- Ga₄AlP₅ in Imm2, orthorhombic, on the lattice of Ga4AlAs5: r2SCAN0 calculated band gap 2.87 eV
- K₂MgGeSe₄ in I-42m, tetragonal, +3.6% biaxial strain in the (110) plane: RS-DDH calculated band gap 3.35 eV
- YNi₂Si₂ in I4/mmm, tetragonal: r2SCAN meta-GGA calculated band gap 0.00 eV
- KTaO₃ in Pm-3m, cubic, +3.6% shear strain between [110] and [001]: AM05 calculated band gap 1.92 eV; vs experiment: unstrained KTaO3 (cubic perovskite, Pm-3m): band gap = 3.65 eV (77 K, second of two analyses of same data, Faraday effect)
- NbTi4Mo in P3m1: r2SCAN+rVV10 calculated band gap 0.00 eV
- half-Heusler TaIrGe: GW (G₀W₀@PBEsol) calculated band gap 1.27 eV; vs experiment: band gap = 1.64 eV (cubic half-Heusler (LiAlSi-type), ceramic, 300 K, UV-vis diffuse reflectance)
- B19 MoIr in Pmma, +2% biaxial strain in the (001) plane: DFT-LDA calculated band gap 0.00 eV; vs experiment: unstrained MoIr (Pmma): band gap = 0 eV (a metal, no gap)
- CaB₂SiO₆ in R-3, rhombohedral: vdW-DF2 calculated band gap 6.21 eV
- Ru₃Ir in Pmm2, orthorhombic: OFR2 calculated band gap 0.00 eV
- PtS in P4₂/mmc, tetragonal, +2% uniaxial strain along [100], other dimensions held: evGW0@r2SCAN calculated band gap 1.35 eV; vs experiment: unstrained PtS (P42/mmc): optical gap = 0.8 eV (298 K)
- Mn₂FeSn₃ in Cmmm, orthorhombic: DFT (PBEsol) calculated band gap 0.00 eV
- GaAl₂P₃ in P3m1, trigonal: DD-RSH-CAM calculated band gap 2.30 eV
- GaAl₃N₄ in P-4m2, tetragonal: DFT (PBEsol) calculated band gap 3.14 eV; vs experiment: GaAl3N4 (alloy, P63mc): band gap = 5.2 eV (film, doped, 295 K, photoluminescence)
- ZnIn₂SnAs₄ in I-42m, tetragonal, on the lattice of ZnIn2SnP4: HSE06 hybrid DFT calculated band gap 1.06 eV
- Ta₄Rh₃ in P6/mmm, hexagonal: HSE12s+SOC calculated band gap 0.00 eV
- Ba2CrSbO6 in Fm-3m: HSE06 hybrid DFT calculated band gap 2.72 eV
- tetragonal perovskite KNbO₃, -1.5% uniaxial strain along [001]: DD-RSH-CAM calculated band gap 3.93 eV
- CuSiO₃ in Pmma, orthorhombic: r2SCAN+D3(BJ) (remark: not the ground state) calculated band gap 1.37 eV; vs experiment: CuSiO3 (dehydrated dioptase, R-3): band gap = 3.52 eV (powder, 300 K, UV-VIS reflectance)
- Rb₃Li₂I₅ in Immm, orthorhombic: HSE06 hybrid DFT calculated band gap 4.44 eV
- MgBiSbF12 in P1, +3% biaxial strain in the (001) plane: HSE12 calculated band gap 5.61 eV
- InSbSTe₂ in C2/m, monoclinic: r2SCANh calculated band gap 0.88 eV
- CsRbP₂F₈ in C2, monoclinic: DFT (PBEsol) calculated band gap 4.42 eV
- Mg₂Cd₂SSe₂Te in Amm2, orthorhombic: HSE06 hybrid DFT calculated band gap 1.96 eV
- InAl₃As₂Sb₂ in R3m, rhombohedral, +3% biaxial strain in the (0001) plane: HSE06 hybrid DFT calculated band gap 0.94 eV